- Lu4PO4Cl [C2/m, #12]: PBE density 8.181 g/cm³, mean distance to the nearest neighbour 2.297 Å, lattice constant b 3.743 Å
- ZrRh [Pm-3m]: PBE density 9.008 g/cm³, mean distance to the nearest neighbour 2.854 Å, lattice constant a 3.295 Å, mean distance from the Zr site to its 8 nearest neighbours 2.854 Å; vs measured: a = 3.295 Å (diffraction)